crystal; symmetry; case; theory; average volume per atom [A^3/atom]; lab value
rhombohedral AlScO₃; R3c; ε_[11-20] = +3.6%, uniaxial; MACE-MPA-0 (machine-learned potential); 10; unstrained AlScO3 (Pnma): volume = 9.30 Å³/atom (293 K, diffraction)
orthorhombic Ti₇ZrN₄; Amm2; ε_[001] = -2%, uniaxial; r²SCAN; 13; -
orthorhombic AlInN₂; Pna2₁; ε_[010] = -1%, uniaxial; r²SCAN; 13; -
trigonal Al₃As₂Sb; P3m1; ε_[0001] = +1.5%, uniaxial; PBEsol; 25; -
rhombohedral GeSi₃O₈; R3m; -; rigid-ion Morse (force field); 18; -
trigonal Cd₂YSi₂; P-3m1; -; PET-OMat-S (machine-learned potential); 22; -
tetragonal SnTiBa₂O₆; P4/mmm; (001) biaxial strain, ε = +1.5%; rigid-ion Morse (force field); 14; -
orthorhombic ScB₅As₆; Amm2; -; LDA; 15; -
tetragonal MgSe₂; I4/mmm; -; LDA; 21; -
Ba2ZrS4; I4/mmm; -; WC; 27; -
MgSnZn2O4; P-42m; at 12 GPa; rev-vdW-DF2; 13; -
trigonal GaInSbBr; P3m1; -; rev-vdW-DF2; 32; -